r²SCAN predicts that ordered Mg₀.₅Zn₀.₅O (space group C2/m) ([010] axis strained uniaxially by +2%) (remark: without LO-TO splitting) has a top optical phonon of 586 cm-1.

r2SCAN+D4 gives Mg2CdZn3O6 (space group P3m1) (+2.4% biaxial strain in the (11-20) plane, other dimensions held) a mean electron mass of 0.26 m_e.

MACE-MPA-0 (machine-learned potential) predicts that NbCrCN (space group P3m1) has an elastic constant C44 of 119.5 GPa, a Poisson's ratio (Hill average) of 0.302, a longitudinal speed of sound in a polycrystal of 7.438 km/s, a transverse speed of sound in a polycrystal of 3.963 km/s and an elastic Debye temperature of 616.5 K.

optB88-vdW gives HfWVC₃ (space group P-3m1) a density of states within about 0.4 eV of the Fermi level of 0.439 states/eV per atom.

PET-MAD-S 1.6 (machine-learned potential) gives Pt2SnSi (space group Pmc21) an energy of formation of -0.54 eV/atom.

HSE06@PBE gives ordered Mg₀.₅Cd₀.₅Se₀.₇₅Te₀.₂₅ (space group Cm) (+2.4% equibiaxial strain in (001)) a calculated band gap of 1.75 eV.

PET-OMat-S (machine-learned potential) predicts that HfVN₂ (space group P-6m2) (remark: without LO-TO splitting) has a top optical phonon of 651 cm-1.

r²SCAN predicts that Bi₂SbTe₃ (space group P-3m1) has a volume of 32.5 Å³/atom.

GGA-PBEsol gives a two-dimensional crystal of Mo₂ReS₅Se (uniaxial strain ε_xx = +1%, x ∥ shortest lattice vector) a lattice constant a of 3.175 Å, a lattice constant b of 16.63 Å, a mean distance to the nearest neighbour of 2.385 Å, a height between the outermost atoms of 3.226 Å, a shortest distance from Re to its first shell of neighbours of 2.345 Å and a longest distance from Re to its first shell of neighbours of 2.523 Å.

GGA-PBEsol predicts that Sr₂SnO₄ (space group I4/mmm) (lattice fixed to that of Sr₂TiO₄) has a mean distance to the nearest neighbour of 2.090 Å and a mean distance from the Sn site to its 6 nearest neighbours of 1.983 Å.

optB88-vdW gives ordered In₀.₃₇₅Al₀.₆₂₅ (space group P2/m) (remark: doubtful: the cells may differ in a second way, such as a distortion that only some of them made, so their differences needn't come from the stated change) a density of states within about 0.2 eV of the Fermi level of 0.397 states/eV per atom.

GGA-PBE predicts that ordered BaZr₀.₅Hf₀.₅O₃ (space group P4/mmm) (lattice fixed to that of Pb₂ZrHfO₆) (remark: doubtful) has a hole mass (harmonic mean over directions) of 1.191 m_e.

GGA-PBEsol predicts that VSe (space group Cmcm) (+2% equibiaxial strain in (001)) has a volume of 17.0 Å³/atom. When unstrained VSe (P63/mmc) is measured, the volume is 16.59 Å³/atom (diffraction).

PBE+D3(BJ) predicts that cubic perovskite SrSnO₃ has a calculated band gap of 0.87 eV. As measured, SrSnO3 (orthorhombic, Pnma) has an optical gap of 3.88 eV (powder, UV-Vis reflectance).

GGA-PBE gives CdPO3 (space group R3) (-1.2% uniaxial strain along [0001]) (remark: doubtful) a hole mass (harmonic mean over directions) of 5.545 m_e.

LDA gives La₂ScAlO₆ (space group C2/m) a mean electron mass of 0.89 m_e.

GGA-PBE gives V4Ni4B2Si5 (space group I4/mmm) a net moment of 0.00 μB/atom.

GGA-PBE predicts that Ga₂NSb (space group P3m1) has a density of 5.785 g/cm³, a mean distance to the nearest neighbour of 2.176 Å, a lattice constant a of 3.666 Å, a lattice constant c of 6.787 Å and a mean distance from the N site to its 4 nearest neighbours of 2.113 Å.

PET-OMat-S (machine-learned potential) predicts that Al₃Co (space group Pm-3m) has an energy of formation of -0.22 eV/atom. In the lab, Al3Co (phase not stated) shows a formation enthalpy of -36.4 kcal/mol, or -0.395 eV/atom (298 K).

PBE+D3 gives Al2CS (space group R3m) (-3.6% biaxial strain in the (0001) plane) (remark: doubtful) a hole mass (harmonic mean over directions) of 0.513 m_e.

PET-OMat-S+D3(BJ) (machine-learned potential) gives B₃P₂As (space group Imm2) an elastic Debye temperature of 859.8 K.

GGA-PBE predicts that GaAlO3 (space group R-3) (at 4 GPa) has a change in volume of -1.783 %.

GGA-PBEsol gives Au₃Ga (space group Pm-3m) an energy of formation of -0.06 eV/atom.

GGA-PBE predicts that ordered Al₀.₅InGa₀.₅NAs (space group P2) ([010] axis strained uniaxially by +1.6%) has a longest distance from In to its first shell of neighbours of 2.568 Å and a mean transverse strain of -0.600 %.

optB88-vdW predicts that beta-In₂Se₃ (space group R-3m) (remark: doubtful) has a density of states within about 0.2 eV of the Fermi level of 0.107 states/eV per atom.

GGA-PBE predicts that PbGeSe₂ (space group P4/mmm) has an energy of formation of -0.32 eV/atom.

MACE-MPA-0+D3(BJ) (machine-learned potential) gives ordered GaTe₀.₅Se₀.₂₅S₀.₂₅ (space group P3m1) a shear modulus (Hill average) of 17.43 GPa, a Young's modulus (Hill average) of 44.53 GPa, an elastic constant C11 of 74.25 GPa, an elastic constant C12 of 24.28 GPa, an elastic constant C13 of 15.77 GPa and an elastic constant C33 of 48.80 GPa.

GGA-PBEsol predicts that Li₃V₃NbO₈ (space group C2/m) has a net moment of 0.12 μB/atom.

GGA-PBEsol predicts that ordered Sn₀.₅Ge₀.₅ (space group P6₃/mmc) has a density of 6.815 g/cm³, a mean distance to the nearest neighbour of 2.872 Å, a lattice constant a of 3.842 Å, a lattice constant c of 7.294 Å and a shortest distance from Sn to another atom of 2.872 Å.

GGA-PBEsol gives ordered Mg₀.₂Zn₀.₈O (space group P3m1) (-1% equibiaxial strain in (0001)) a lattice constant a of 3.216 Å, a lattice constant c of 26.23 Å, a density of 5.173 g/cm³, a mean distance to the nearest neighbour of 1.966 Å, a shortest distance from Mg to its first shell of neighbours of 1.953 Å and a longest distance from Mg to its first shell of neighbours of 1.978 Å.

GGA-PBE gives ordered Sn₀.₅Ge₀.₅N (space group Ima2) (-0.5% equibiaxial strain in (001)) a lattice constant a of 5.679 Å, a lattice constant b of 7.772 Å, a lattice constant c of 5.165 Å, a density of 6.391 g/cm³, a mean distance to the nearest neighbour of 1.973 Å and a shortest distance from Ge to its first shell of neighbours of 1.846 Å.

GGA-PBEsol predicts that ordered Ta₀.₅Nb₀.₅P (space group C2) has a volume of 15.5 Å³/atom.